DFT results

tetragonal EuCuTeF (space group P4/nmm, No. 129) | DFT-r2SCAN | theoretical electronic band gap: 0.88 eV
Ba5P9 (space group Fdd2) | r²SCAN+rVV10 | theoretical electronic band gap: 0.00 eV
PdSnSe3 (space group C2/m) | r²SCAN+rVV10 | theoretical electronic band gap: 0.81 eV
orthorhombic tellurium(VI) oxide (space group Pnma, No. 62) | DFT-r2SCAN | theoretical electronic band gap: 1.90 eV; vs experimental value: TeO3 (VF3-type rhombohedral (phase I, beta-TeO3), R-3c): band gap = 3.25 eV (powder)